DFT results

Ru2IrSi3(101) surface in P4/mmm, t_film = 8.4 Å by HSE06 -> computed bandgap energy 0.00 eV
Fe3Pt2Ni(100) surface in C2/m, t_film = 6.4 Å by LDA+SOC -> computed bandgap energy 0.00 eV
Sr3V2O8(100) surface in C2, t_film = 4.4 Å by BLYP -> computed bandgap energy 3.61 eV; vs measured: bulk Sr3V2O8 (R-3m): optical gap = 3.75 eV (powder, diffuse reflectance edge)
La2SbO2 in I4/mmm, (101) surface, 11.5 Å film by r2SCAN+SOC -> computed bandgap energy 0.00 eV; vs measured: La2SbO2 (anti-ThCr2Si2 type tetragonal, I4/mmm): band gap = 0.17 eV (film, optical absorption)